Calculated properties

## Mg2Si [Fm-3m], +3% biaxial strain in the (110) plane, other dimensions held
HSE06 results
theoretical band gap: 0.5 eV
expt.: unstrained Mg2Si (cubic, Fm-3m): band gap = 0.77 eV

## LiNbO3-type LiTaO3, -1.5% uniaxial strain along [0001]
PBEsol results
lowest optical phonon at the zone centre (negative if imaginary): 137.6 cm⁻¹
mean lattice thermal conductivity at 300 K: 6.278 W/(m K)
lattice thermal conductivity across the c axis at 300 K: 5.567 W/(m K)
mean lattice thermal conductivity at 300 K with a single isotope of each element: 6.291 W/(m K)
expt.: unstrained LiTaO3 (R3c): thermal conductivity = 4.4 W/(m K) (298 K), thermal conductivity = 4.2 W/(m K) (single crystal)

## Li2ZnSiS4 [Pmn2_1]
r2SCAN+D4 results
mean electronic relative permittivity: 4.333
long-wavelength refractive index (mean over directions): 2.082

## TiPd2 [I4/mmm], +3% uniaxial strain along [100], other dimensions held
HSE06 results
density of states within about 0.2 eV of the Fermi level: 0.429 states/eV per atom
mean Fermi velocity: 4.101 10⁵ m/s
energy relative to the unstrained cell: 6.036 meV/atom
uniaxial stress, positive in tension: 4.581 GPa

## Zr4In3 [P6/mmm]
HSE06 results
theoretical band gap: 0.0 eV

## CaIrO3-type MgGeO3, -2% biaxial strain in the (010) plane
PET-MAD-S 1.6+D3(BJ) (machine-learned potential) results
volume: 9 Å³/atom
expt.: unstrained MgGeO3 (C2/c): volume = 10.88 Å³/atom (293 K, diffraction)

## LaYRu4 [F-43m]
HSE06 results
theoretical band gap: 0.0 eV

## TaTiHf2Nb2Si4 [P2/m]
HSE03 results
volume: 16 Å³/atom

## IrZnGa [P-62m]
PBEsol results
energy of formation: -0.3 eV/atom

## ordered Mo0.25W0.75 [Immm], -2% biaxial strain in the (010) plane
PBEsol results
lowest optical phonon at the zone centre (negative if imaginary): 145.2 cm⁻¹

## SrAlO3 [Pm-3m], +1.5% shear strain between [110] and [001]
r2SCAN results
density of states within about 0.2 eV of the Fermi level: 0.741 states/eV per atom
energy relative to the unstrained cell: 0.583 meV/atom
shear stress: 1.167 GPa

## Mg4NiRh [Cmmm], -2% biaxial strain in the (010) plane
r2SCAN results
remark: without LO-TO splitting
top optical phonon: 329 cm-1